DFT results

MnZn (Pm-3m) by PBE → magnetic moment 1.41 μB/atom
CrTa₂N₃ (P-62m) by LAK → magnetic moment 0.28 μB/atom
daubréelite (Cr₂FeS₄), at 4 GPa by PBE → magnetic moment 0.29 μB/atom [observed: Cr2FeS4 (Fd-3m): net moment 0.269 μB/atom (at 4.2 K, by magnetometry, on a single crystal)]
CrPSe4, sheet by PBEsol → magnetic moment 0.50 μB/atom